First-principles data

ZrS2 (C2/m); HSE06; calculated direct band gap 1.94 eV; bandgap calculated with spin–orbit coupling (SOC) 1.78 eV [observed: ZrS2 (1T octahedral layered, P-3m1): band gap 1.68 eV]
SrTe2 (Pnma); HSE06; calculated direct band gap 1.06 eV; bandgap calculated with spin–orbit coupling (SOC) 0.79 eV; calculated minimum vertical band gap in the presence of SOC 0.81 eV
NiMg6O8 (Fm-3m); HSE06; calculated direct band gap 3.57 eV; bandgap calculated with spin–orbit coupling (SOC) 3.18 eV
CdCa2Br6 (C2/m); HSE06; calculated direct band gap 4.37 eV; bandgap calculated with spin–orbit coupling (SOC) 4.27 eV
MgCaK2Sb2 (P-4m2); r2SCAN+rVV10; calculated direct band gap 1.81 eV; bandgap calculated with spin–orbit coupling (SOC) 1.66 eV
SrTl2GeI6 (R3); r2SCAN+rVV10; calculated direct band gap 2.96 eV; bandgap calculated with spin–orbit coupling (SOC) 2.73 eV
BiDyNa2Se4 (P2/m); r2SCAN+rVV10 (remark: 4f levels left out); calculated direct band gap 2.20 eV
Y2OSe2 (Pnma); HSE06; calculated direct band gap 2.66 eV; bandgap calculated with spin–orbit coupling (SOC) 2.60 eV